Calculated properties

* Ag₃Zn₃Ga₂ (Amm2): MACE-MPA-0 (machine-learned potential) bulk modulus B 68 GPa
* cubic strontium zirconate: PBE bulk modulus B 153 GPa; vs experiment: SrZrO3 (Pnma): bulk modulus 157 GPa (powder, quoted from McKnight et al. and Knight and Bull)
* Al₃P₂As (P3m1): PBE bulk modulus B 77 GPa
* TiN (titanium nitride) (Fm-3m), at the lattice parameters of HfN: PBE bulk modulus B 103 GPa; vs experiment: unstrained TiN (rock-salt, Fm-3m): bulk modulus 318 GPa
* ordered Ge₁.₅Si₁.₅N₄ (C2): PET-OMAD-S (machine-learned potential) bulk modulus B 221 GPa
* BaGa₂B₂ (I4/mmm): PET-OMat-S (machine-learned potential) bulk modulus B 62 GPa
* ordered InP₀.₂₅Sb₀.₇₅ (P-4m2): PET-MAD-S 1.6 (machine-learned potential) bulk modulus B 48 GPa
* ZrFeH₂ (Cmmm): MACE-MPA-0 (machine-learned potential) bulk modulus B 167 GPa